Calculated properties

Formula & Symmetry & System & experiment & Theory & Remark & Computed minimum direct band gap [eV] \\
\hline
GeSi & Pmma, no. 51 & (001) in-plane biaxial strain of -0.5% & - & DFT (r2SCAN) & - & 0.808 \\
BrCs & Fm$\bar{3}$m, no. 225 & in the CsCl lattice & unstrained BrCs (Pm-3m): band gap = 7.3 eV & HSE06@PBE & - & 5.907 \\
As$_2$Ga$_3$P & I$\bar{4}$m2, no. 119 & - & - & DFT (PBEsol) & - & 0.831 \\
tetragonal GeO$_2$ & - & -3.6% (001) biaxial strain, out-of-plane dimension fixed & unstrained GeO2 (rutile, P42/mnm): band gap = 4.6 eV (single crystal, spectroscopic ellipsometry) & SCAN & - & 3.167 \\
GaN$_4$Y$_3$ & P$\bar{4}$m2, no. 115 & - & - & DFT (PBEsol) & - & 1.620 \\
zincblende CSi & - & uniaxially strained by -2% along [110] & unstrained CSi (cubic, F-43m): smallest direct gap = 6.0 eV (300 K) & GW (G0W0 from PBE) & - & 5.421 \\
zinc-blende BeSe & F-43m & - & smallest direct gap = 5.5 eV (zincblende, direct gap at zone centre) & HSE06@PBE & - & 5.495 \\
BGaP$_2$ & R3m, no. 160 & - & - & DFT (r2SCAN) & - & 1.523 \\
InRbSe$_2$ & R$\bar{3}$m, no. 166 & - & - & HSE06@PBE & - & 2.077 \\
zincblende InP & - & uniaxially strained by +1.2% along [111] & unstrained InP (sphalerite, F-43m): band gap = 1.35 eV (at Γ) & HSE03 & - & 1.205 \\
Li2CN2 & I4/mmm & +5.4% shear strain between [100] and [001] & - & GW (G0W0 from PBE) & doubtful: the step to a band edge, which was taken from another method's bands, may not hold here & 5.946 \\
B1 SeSr & - & (001) in-plane biaxial strain of +1.5% & unstrained SeSr (Fm-3m): smallest direct gap = 4.47 eV (single crystal, optical spectra) & GW (G0W0 from PBE) & - & 4.168 \\
zincblende SZn & - & under an applied pressure of 10 GPa & SZn (sphalerite, F-43m) at ambient pressure: band gap = 3.6 eV & GW (G0W0 from PBE) & - & 3.842 \\
GeSiSn$_2$ & P$\bar{4}$m2, no. 115 & uniaxially strained by +2% along [001] & - & B3LYP & - & 0.902 \\
HgK$_2$O$_2$ & I4/mmm, no. 139 & - & - & GLLB-SC & - & 4.666 \\
anatase O$_2$Ti & - & - & smallest direct gap = 3.5 eV (anatase) & DFT (PBE) & - & 2.422 \\
zincblende TeZn & - & -1.5% (110) biaxial strain, out-of-plane dimension fixed & unstrained TeZn (cubic, F-43m): band gap = 2.26 eV (300 K) & hybrid DFT (HSE06) & - & 2.388 \\
ferroelectric LiNbO3 & R3c & at 8 GPa & LiNbO3 (R3c) at ambient pressure: smallest direct gap = 4.0 eV (single crystal, 298 K, direct transition) & LAK & - & 4.072 \\
GeNiTi half-Heusler & - & - & - & rSCAN & - & 1.627 \\
K$_2$Te & Fm$\bar{3}$m, no. 225 & - & - & GW (G0W0 from PBE) & - & 3.747 \\
ZnO & F-43m & at 15 GPa & ZnO (zinc blende, F-43m) at ambient pressure: band gap = 3.27 eV & GW (G0W0 from PBEsol) & - & 2.071 \\
Al$_2$GaPSb$_2$ & Cm, no. 8 & - & - & HSE06@PBE & - & 1.484 \\
CaGaHSi & P3m1, no. 156 & - & - & hybrid DFT (HSE06) & - & 1.822 \\
diamond (C) & - & - & smallest direct gap = 7.02 eV (diamond, single crystal, 295 K, type IIb, optical) & HSE06@PBE & - & 6.943 \\
B3 AlSb & - & uniaxially strained by +1.5% along [110] & unstrained AlSb (F-43m): smallest direct gap = 2.3 eV (300 K) & DFT (PBE) & - & 1.149 \\
hexagonal LaCl3 & P63/m & - & band gap = 7.0 eV & HSE06@PBE & - & 6.744 \\
cubic CaF$_2$ & - & (111) in-plane biaxial strain of +1% & unstrained CaF2 (fluorite, Fm-3m): smallest direct gap = 11.7 eV (single crystal, Γ15-Γ1 interband transition, above exciton peak, reflection spectra) & GW (G0W0 from PBE) & - & 10.84 \\
zincblende AlP & F$\bar{4}$3m, no. 216 & +2.4% shear deformation between [110] and [001] & unstrained AlP (zincblende, F-43m): smallest direct gap = 3.62 eV (298 K) & GW (G0W0 from LDA) & - & 3.855 \\
GaN$_2$Sc & R$\bar{3}$m, no. 166 & under an applied pressure of 8 GPa & - & DFT (PBEsol) & - & 2.842 \\
α-Li$_2$O & - & (001) in-plane biaxial strain of -2% & - & DFT (PBE) & - & 5.722 \\
zincblende SeZn & - & - & band gap = 2.8 eV (cubic) & PBE0@PBE & - & 3.071 \\
cubic K3Sb & Fm-3m & - & band gap = 1.4 eV (cubic, p-type) & HSE06@PBE & - & 1.448 \\